First-principles data

Crystal, Space group, System, Method, Remark, Net moment [μB per atom], experiment
YHf4Co5 (1 1 0) surface, P4/mmm, 8.9 Å slab, r²SCAN, -, 0.27, -
IrCo (0001) surface, R-3m, 8.3 Å slab, r²SCAN, -, 1.43, -
Pt5Ni4, C2/m, -, GGA-PBEsol, -, 0.46, -
Mn6Rh5Pd, Cmmm, -, GGA-PBEsol, -, 2.10, -
Heusler TiFe2Al (1 1 0) surface, -, 8.1 Å slab, GGA-PBEsol, -, 0.40, -
Cd4FeOTe2Se2, C2, -, SCAN+rVV10, -, 0.40, -
Fe2Pd8Au (0 0 1) surface, C2/m, 11.8 Å slab, r²SCAN, -, 0.86, -
Heusler Mn2VAl, Fm-3m, -, mBEEF, doubtful, 0.50, "net moment 0.485 μB/atom (at 5 K, by magnetisation measurements)"
Heusler MnCo2Sn, -, -, r²SCAN-L, -, 1.26, saturation moment per atom 1.27 μB (saturation magnetisation)
Co3Pt4Cu (1 1 0) surface, P4/mmm, 3.8 Å slab, r²SCAN, -, 1.05, -
Mn3Fe3PtCo, P4mm, -, r²SCAN, -, 2.78, -
Co3Si, Cmcm, "(010) surface, 11.0 Å film", r²SCAN+rVV10, -, 0.98, -